PET-MAD-S 1.6+D3(BJ) (machine-learned potential) predicts that monoclinic Sn4S7Se (space group Pm) has a Voigt–Reuss–Hill shear modulus of 22.18 GPa, an E_VRH of 56.01 GPa and a polycrystalline Poisson's ratio ν (Hill average) of 0.263.

vdW-DF predicts that the (11-20) rhombohedral MgCdS2 surface (space group R3m) (4.1 Å film) has an E_vac − E_VBM of 6.33 eV.

DFT (PBE) gives trigonal GaAlNAs (space group P3m1) a N(E) within ~0.2 eV of EF of 0.105 states/eV per atom.

When MoS2 (2H monolayer, P63/mmc) is measured, the ionisation energy is 6.02 eV (monolayer, UPS). r2SCAN+rVV10 predicts that a sheet of 3R-MoS2 (space group R3m) (3 layers) (remark: doubtful) has an E_vac − E_VBM of 5.52 eV.

revPBE+D3 predicts that a V_As^0 center in trigonal In3P2As (space group P3m1) (24-atom cell, from the pure elements) (remark: doubtful: it includes the strain energy of another functional's geometry) has a formation energy of 2.29 eV.

When SnO2 (rutile, P42/mnm) is measured, the electron affinity is 4.5 eV (approximate, from conduction band minimum versus vacuum). PBE+D3(BJ) predicts that the (100) surface of anatase-type SnO2 (space group I41/amd) (8.0 Å film) has an electron affinity χ of 5.12 eV.

DFT (PBE) gives the (100) tetragonal AgCuIn4 surface (space group I422) (10.3 Å film) a N(E) within ~0.2 eV of EF of 0.497 states/eV per atom.

rVV10 predicts that a sheet of InGaS2 (space group P63mc) (4 layers) has a cleavage energy Ecl of 0.33 J/m^2.

DFT (PBEsol) predicts that tetragonal Li4Ti2SiGeO10 (space group P-4m2) has a computed energy band gap of 3.46 eV.

DFT (PBE) gives an atomically thin sheet of VMo2ReS8 an alloy formation energy referenced to the corresponding Mo3ReS8 and V3ReS8 sheets of -73.67 meV per atom.

DFT (PBE) predicts that a V_Ge^0 center in monoclinic TiNbSiGe (space group Cm) (32-atom cell, from the pure elements) has a formation energy of 2.07 eV.

DFT (PBE) gives the (010) orthorhombic CuBiTeSe surface (space group Pmc21) (4.4 Å film) an average nearest-neighbor distance of 2.500 Å, a slab thickness d between the centres of the outermost atoms of 3.612 Å and a shortest interatomic distance of 2.389 Å.